Computed values

1. MgPtNiIn (space group F-43m): HSEsol calculated band gap Eg 0.0 eV
2. Cr2C (space group I4/mcm): PBEsol+DMFT calculated band gap Eg 0.0 eV
3. tetragonal Al4Au3La2Ge (space group P-4m2), -3% axial strain along [100] at fixed cross-section: r2SCAN calculated band gap Eg 0.0 eV
4. hexagonal PdTi6Se2 (space group P-62m), lattice parameters set to Zr6PdSe2 values: HSEsol calculated band gap Eg 0.0 eV
5. tetragonal MoGd2O6 (space group I-42m), at 8 GPa: PBEsol calculated band gap Eg 3.0 eV; vs lab value: MoGd2O6 (C2/c) at ambient pressure: band gap 3.28 eV (powder, absorption edge from reflection spectrum)
6. orthorhombic ZnMgS2 (space group Pmc2_1), -3.6% axial strain along [010] at fixed cross-section: M05-2X calculated band gap Eg 6.1 eV
7. 3R-MoS2 (space group R3m): HSE06+D3 calculated band gap Eg 1.6 eV
8. tetragonal GaPt6Mg (space group P4/mmm): HSE06 calculated band gap Eg 0.0 eV
9. Mg3Y4Co2 (space group P2/m), +1.5% uniaxial strain along [100]: LDA calculated band gap Eg 0.0 eV
10. orthorhombic Zn2CuAu (space group Pmmn), -2.4% equibiaxial strain in (001): r2SCAN calculated band gap Eg 0.0 eV
11. monoclinic Ti5Al15La3O37 (space group Cc): HSE06 calculated band gap Eg 3.2 eV
12. monoclinic Hg2Cd3Se2Te3 (space group Cm), +1.6% equibiaxial strain in (001): HSEsol calculated band gap Eg 0.2 eV
13. monoclinic SrC2 (space group C2/m): HSE06 calculated band gap Eg 3.6 eV
14. Sc2Ti2O7 (space group Fd-3m), at 4 GPa: DD-r2SCANH calculated band gap Eg 4.2 eV
15. monoclinic C14H8S2 (space group P2_1/c), at 2 GPa: GW (G₀W₀@PBEsol) calculated band gap Eg 3.8 eV
16. tetragonal AlCuTi4 (space group P4/mmm): r2SCAN-L calculated band gap Eg 0.0 eV
17. cubic AlCo2Mn (space group Fm-3m), -1.5% equibiaxial strain in (001): PBEsol+DMFT calculated band gap Eg 0.0 eV
18. monoclinic HgAgLiSiS4 (space group Pc), lattice parameters set to LiAgHgSiSe4 values: HSE06 calculated band gap Eg 2.1 eV
19. N2Se3O (space group Cc): HSEsol calculated band gap Eg 2.3 eV
20. monoclinic V6PdPtSi4 (space group Pm), under uniaxial strain of -3% in the [010] direction: PBEsol calculated band gap Eg 0.0 eV
21. rhombohedral MoAl3C4 (space group R-3m), lattice parameters set to Ti3MoC4 values: r2SCAN calculated band gap Eg 0.0 eV
22. A15 SnTa3, under uniaxial strain of +1% in the [111] direction: r2SCAN calculated band gap Eg 0.0 eV; vs lab value: unstrained SnTa3 (A15, Pm-3n): band gap 0 eV (a metal, no gap)
23. orthorhombic Al2CdO4 (space group Imma): HSE06 calculated band gap Eg 3.9 eV
24. InGa6As6Sb (space group R3m): HSE06 calculated band gap Eg 0.3 eV
25. rhombohedral Ba3Te2O9 (space group R-3m): HSE06 calculated band gap Eg 1.6 eV
26. cubic MgBa2SeO6 (space group Fm-3m), -1.2% equibiaxial strain in (001): HSE06 calculated band gap Eg 2.6 eV
27. SnC9Si2 (space group P-4m2), +2.4% uniaxial strain along [110]: PBEsol calculated band gap Eg 0.0 eV
28. orthorhombic Os3Cr (space group Pmmn): HISS calculated band gap Eg 0.0 eV
29. orthorhombic GaScY2N4 (space group Cmmm): HSE06 calculated band gap Eg 1.7 eV
30. ScZrBi (space group P4/nmm): WC calculated band gap Eg 0.0 eV
31. tetragonal TeO2Cl2 (space group P4/mmm): PBEsol+D3(BJ) calculated band gap Eg 0.0 eV
32. orthorhombic AlIn4P2Sb3 (space group Imm2), lattice parameters set to In4AlAs2Sb3 values: HSE06 calculated band gap Eg 0.4 eV